Computed values

crystal; symmetry; functional; result; expt.
CdLaRbO3; No. 11; r2SCAN; "electron mass (at 25° from [101]) 0.54 m_e; electron mass (along b) 0.71 m_e; electron mass (at 6° from [10−1]) 0.72 m_e"; -
Ir6TaSc; No. 123; r2SCAN; "quadrupole coupling size (Ta) 224 MHz; highest NQR line (Ta) 48.0 MHz"; -
CsAuThTe3; Cmcm; r2SCAN + SOC; "valence spin splitting 0.00 meV; valence spin splitting coefficient α 0.00 eV Å; conduction spin splitting 0.00 meV; conduction spin splitting coefficient α 0.00 eV Å"; -
Pt4Pd3Mo2; No. 12; r2SCAN; "electrons per atom (filled shells, Mo 4d) 5.1; band centre from the Fermi level (filled shells, Mo 4d) -3.18 eV; electrons per atom (filled shells, Pd 4d) 9.2; band centre from the Fermi level (filled shells, Pd 4d) -3.43 eV; electrons per atom (filled shells, Pt 5d) 8.9; band centre from the Fermi level (filled shells, Pt 5d) -3.85 eV"; -
Ni2La5Ge; No. 140; r2SCAN; "reflectance (450 nm) 57 %; reflectance (550 nm) 58 %; reflectance (633 nm) 58 %; reflectance (650 nm) 58 %"; -
GaCoSc4; No. 15; r2SCAN; magnetic moment 0.00 μB/atom; -
defect chalcopyrite Ga2HgTe4; -; HSE06; "calculated least direct gap 1.53 eV; calculated band gap with spin-orbit coupling 1.22 eV; calculated least direct gap with spin-orbit coupling 1.22 eV"; -
Bi5ZnLa8; No. 82; r2SCAN+rVV10; "electrons per atom (filled shells, La 5d) 2.2; band centre from the Fermi level (filled shells, La 5d) -1.81 eV; electrons per atom (filled shells, La 4f) 0.1; band centre from the Fermi level (filled shells, La 4f) -1.53 eV; electrons per atom (filled shells, Zn 3d) 9.9; band centre from the Fermi level (filled shells, Zn 3d) -6.88 eV"; -
KNa2Zn2F7; I4/mmm; HSE06; "calculated least direct gap 7.42 eV; calculated band gap with spin-orbit coupling 6.43 eV"; -
C24H34Cl4N2O4Ti; No. 2; r2SCAN+rVV10; "electron mass (at 4° from b) 2.4 m_e; electron mass (at 26° from the normal to the bc plane) 13 m_e"; -
Cs2NaNiBr6; P-3m1; HSE06; sizes of the largest moments within atomic spheres (Ni) 1.45 μB; -
CrNi2K2Se4; No. 12; r2SCAN; "mean Bader charge (K) 0.80 e; mean Bader charge (Ni) 0.41 e; mean Bader charge (Cr) 1.26 e; mean Bader charge (Se) -0.92 e"; -
Sn6MgSr; No. 38; r2SCAN; "field gradient Vzz (Sr) 1.99 ×10²¹ V/m²; field gradient's asymmetry (Sr) 0.33; quadrupole coupling size (Sr) 14.6 MHz; highest NQR line (Sr) 2.42 MHz; field gradient Vzz (Mg) 0.51 ×10²¹ V/m²; field gradient's asymmetry (Mg) 0.94"; -
ZnCo2Ca; No. 160; r2SCAN; "nearest neighbours (Co–Co) 2.32 Å; nearest neighbours (Co–Zn) 2.44 Å; nearest neighbours (Ca–Co) 2.97 Å"; -
RhLa4; No. 6; r2SCAN; "mean Bader charge (La) 0.49 e; mean Bader charge (Rh) -1.95 e"; -
BaMg10Ag2; Fmmm; r2SCAN; calculated band gap 0.00 eV; -
Mn2Ta4N; No. 227; r2SCAN; volume 14.2 Å³/atom; -
Ti5TaC3; C2/m; r2SCAN; "mean Bader charge (Ti) 1.31 e; mean Bader charge (Ta) 0.47 e; mean Bader charge (C) -2.34 e"; -
CuTiGeSi; No. 129; r2SCAN; "nearest neighbours (Cu–Si) 2.39 Å; nearest neighbours (Ge–Ge) 2.57 Å; nearest neighbours (Ti–Si) 2.67 Å"; -
Be2TlRbF8; No. 12; r2SCAN shifted to the HSE06 gap; "onset of direct absorption at 1 per μm 5.39 eV; calculated onset above band gap 0.11 eV; onset of direct absorption at 10 per μm 6.03 eV; direct absorption at 589 nm 0.00 per μm; efficiency of an ideal solar cell 0.5 μm thick by direct absorption 0.0 %"; -
ThLiKS3; No. 63; r2SCAN+rVV10; formation energy -1.94 eV/atom; -
Bi2Sr6NSe; No. 14; r2SCAN+rVV10; formation energy -1.22 eV/atom; -
ZnLaSr2; No. 99; r2SCAN; "absorption of a small sphere in water (400 to 700 nm) 36 μm²/μm³; absorption of a small sphere in water (700 to 1350 nm) 5.7 μm²/μm³"; -
Pa2CoC2; I4/mmm; r2SCAN; "plasma frequency 2.74 eV; rms Fermi velocity 2.93 ×10⁵ m/s; resistivity times mean free path 20.8 ×10⁻¹⁶ Ω m²; lowest plasma frequency 1.37 eV; highest plasma frequency 3.21 eV; resistivity times mean free path along best axis 15.8 ×10⁻¹⁶ Ω m²"; -
SrMg22Zn6; Fm-3m; r2SCAN; "field gradient Vzz (Sr) 0.00 ×10²¹ V/m²; field gradient Vzz (Zn) -2.33 ×10²¹ V/m²; field gradient's asymmetry (Zn) 0.00; quadrupole coupling size (Zn) 6.88 MHz; highest NQR line (Zn) 2.06 MHz"; -
Mg3Ga4Al4; Immm; r2SCAN; "shear modulus 11.9 GPa; Young's modulus 33.7 GPa; Poisson ratio 0.41; density 3.74 g/cm³; hydrostatic bulk modulus 63.4 GPa; universal anisotropy index 2.4"; -
Sr2RbF6; No. 69; r2SCAN; volume 17.9 Å³/atom; -
perovskite VKF3; No. 221; r2SCAN+U; volume 14.2 Å³/atom; volume 14.10 Å³/atom (diffraction)
La2Mg3Zn; R-3m; r2SCAN; "interband ε2 (0.5 eV) 76; interband ε2 (0.75 eV) 70; interband ε2 (1 eV) 54; interband ε2 (1.25 eV) 35; interband ε2 (1.5 eV) 30; interband ε2 (2 eV) 19"; -
ZrHfLa2P4; No. 10; r2SCAN; states at the Fermi level 0.38 per eV per atom; -
Ca5PdIn4; P4/mmm; r2SCAN; "interband ε2 (3 eV) 7.2; interband ε2 (5 eV) 4.8"; -
C12H10Cu3N36O2; No. 2; r2SCAN+rVV10; magnetisation 0.019 T; -